{"formula": "CoPt3", "sg": "C2/m, no. 12", "xc": "PBEsol+SOC", "N(E) within ~0.2 eV of E_F [states/eV per atom]": 1.216, "largest local spin magnetic moment μ_spin [μB]": 1.977, "largest absolute orbital contribution to an atom's magnetic moment [μB]": 0.062, "lab value": "CoPt3 (Cu3Au type, Pm-3m): ordered moment = 1.64 μB (for Co, atomically ordered)"}
{"formula": "SrAlB2O6", "sg": "R-3, no. 148", "case": "on the lattice of SrInB2O6", "xc": "r²SCAN", "N(E) within ~0.2 eV of E_F [states/eV per atom]": 0.485}
{"formula": "W3NbC2N2", "sg": "Pmm2, no. 25", "xc": "GGA-PBEsol", "N(E) within ~0.2 eV of E_F [states/eV per atom]": 0.254, "isotropic shear modulus μ (Hill approximation) [GPa]": 252.3, "VRH-averaged elastic modulus E [GPa]": 621.1, "polycrystalline Poisson's ratio ν (Hill average)": 0.231, "longitudinal wave velocity of the polycrystalline aggregate [km s⁻¹]": 7.183, "transverse sound velocity v_t of the polycrystalline aggregate [km s⁻¹]": 4.249}
{"formula": "HfRhPdZn", "sg": "I-4m2, no. 119", "case": "on the lattice of HfRhNiZn", "xc": "HSE", "N(E) within ~0.2 eV of E_F [states/eV per atom]": 0.238, "Fermi velocity averaged over the Fermi surface [10⁵ m/s]": 8.184}
{"formula": "AgGaSe2", "sg": "R-3m, no. 166", "xc": "DFT-LDA", "N(E) within ~0.2 eV of E_F [states/eV per atom]": 0.360, "Fermi velocity averaged over the Fermi surface [10⁵ m/s]": 4.758}
{"formula": "hexagonal Mn3Sn", "xc": "PBEsol+SOC", "N(E) within ~0.2 eV of E_F [states/eV per atom]": 0.849, "largest local spin magnetic moment μ_spin [μB]": 3.204, "largest absolute orbital contribution to an atom's magnetic moment [μB]": 0.010, "lab value": "ordered moment = 3 μB (hexagonal, AB-stacked breathing kagome, for Mn, neutron diffraction)"}
{"formula": "Sr2PdPtGe6", "sg": "Amm2, no. 38", "xc": "r²SCAN", "N(E) within ~0.2 eV of E_F [states/eV per atom]": 0.332}
{"formula": "V2Pt3Zn", "sg": "P4/mmm, no. 123", "xc": "DFT-LDA", "N(E) within ~0.2 eV of E_F [states/eV per atom]": 0.588, "isotropic shear modulus μ (Hill approximation) [GPa]": 129.7, "VRH-averaged elastic modulus E [GPa]": 334.4, "C11 [GPa]": 525.2, "C12 [GPa]": 101.1, "C13 [GPa]": 187.1}